| formula | symmetry | system | functional | remark | result | expt. |
|---|---|---|---|---|---|---|
| rhombohedral GePb₂C₂ | R3m, rhombohedral | - | PBEsol | - | calculated density 9.278 g cm⁻³; ⟨d_NN⟩ 2.206 Å; a-axis length 3.415 Å; lattice parameter c 54.33 Å; first-shell ⟨d⟩ at the Pb site 2.604 Å | - |
| orthorhombic NbBiLi₂O₆ | Amm2, orthorhombic | -1.5% uniaxial strain along [010] | LAK | doubtful | directional harmonic mean hole mass ⟨1/m_h*⟩⁻¹ 3.567 m0 | - |
| α-Sn | Fd-3m | - | PBE | - | mean atomic volume 36.7 Å^3/atom | volume = 34.19 Å³/atom (diffraction) |
| tetragonal Al₃Sn₃Zr₂ | P-4m2, tetragonal | - | PET-OMAD-S (machine-learned potential) | - | mean atomic volume 19.9 Å^3/atom | - |
| tetragonal ordered SnCd₀.₅Zn₀.₅O₂ | P4/mmm, tetragonal | - | revTPSS | doubtful: it includes the strain energy of another functional's geometry | formation energy -0.91 eV/atom | - |
| Ti2TaWRu4 | P4/mmm | - | PET-OMat-S (machine-learned potential) | - | Hill shear modulus 41.69 GPa; aggregate Young's modulus Y (VRH) 118.0 GPa; second-order elastic constant C11 323.3 GPa; second-order elastic constant C12 152.6 GPa; second-order elastic constant C13 211.3 GPa; second-order elastic constant C33 301.1 GPa | - |
| orthorhombic Al₆TaTi | Cmmm, orthorhombic | - | PBE | doubtful: it includes the strain energy of another functional's geometry | formation energy -0.35 eV/atom | - |
| ZrSnS2Se2 | C2 | +3% uniaxial strain along [010], other dimensions held | PBE0@PBE | - | calculated min. direct gap 2.700 eV | - |
| CuAu-I ordered Ga₀.₅In₀.₅As | P-4m2, tetragonal | - | PBE+D3(BJ) | - | mean atomic volume 25.7 Å^3/atom | - |
| tetragonal ordered AsGa₀.₇₅Al₀.₂₅N₂ | P-4, tetragonal | - | PET-MAD-S 1.6 (machine-learned potential) | - | formation energy 0.05 eV/atom | - |
| trigonal ordered Mg₀.₅Cd₀.₅CoO₂ | P3m1, trigonal | - | PET-OMat-S (machine-learned potential) | not the ground state; without LO-TO splitting | maximum zone-center phonon frequency (no LO-TO splitting) 573 cm⁻¹ | - |
| orthorhombic V₂RbO₅ | Pmmn, orthorhombic | - | PBEsol | - | calculated bandgap energy 0.26 eV | - |
| rhombohedral ordered AlAs₀.₅Sb₀.₅ | R3m, rhombohedral | +0.75% biaxial strain in the (0001) plane | PBE+D3(BJ) | - | calculated min. direct gap 0.444 eV | - |
| tetragonal Ti₂CO₂ | I-4m2, tetragonal | at 6 GPa | PBEsol | doubtful | average high-frequency dielectric constant 9.816 | - |
| Pd2GeSi2 | I4/mmm | - | MACE-MPA-0 (machine-learned potential) | doubtful: it relaxed to a cell whose proportions differ from the given one's by over 8% | Hill shear modulus 13.43 GPa; aggregate Young's modulus Y (VRH) 38.78 GPa; second-order elastic constant C11 116.6 GPa; second-order elastic constant C12 106.0 GPa; second-order elastic constant C13 110.1 GPa; second-order elastic constant C33 187.5 GPa | - |
| tetragonal LiSbO₂ | P4mm, tetragonal | - | rSCAN | - | calculated bandgap energy 1.61 eV | - |